Crystal  Space group  Case  Functional  Remark  E_vac − E_VBM [eV]  measured
MgSn3O4  Pmm2, orthorhombic  two-dimensional (2D) nanosheet, N = 2 layers  PBE+D2  doubtful  4.8  -
rhombohedral bismuth triiodide  -  two-dimensional (2D) nanosheet, 1 layer thick  HSE06 hybrid DFT  doubtful: the k-points may have missed a band edge, or a crossing of bands  7.1  BiI3 (R-3): ionisation energy 6.3 eV (film, ultraviolet photoelectron spectroscopy)
Tl2ClI  Amm2  sheet, 1 layer  DFT-LDA  doubtful  5.2  -
SrCrO4 (strontium chromate)  P21/c, monoclinic  (001) face, thickness t = 6.9 Å  GGA-PBE  doubtful  7.4  -
(100) tetragonal hafnium oxide surface  -  thickness t = 8.9 Å  AM05  -  4.9  -
Cs2SnF6  P-3m1  (11-20) surface, 6.3 Å film  PBE+D3(BJ)  -  7.4  -
GaAlP2  P-4m2  (100) surface, 9.7 Å film  GGA-PBE  -  5.5  -
Pb7S6Se  C2/m  (110) surface, 8.3 Å film  DFT-LDA  -  5.0  -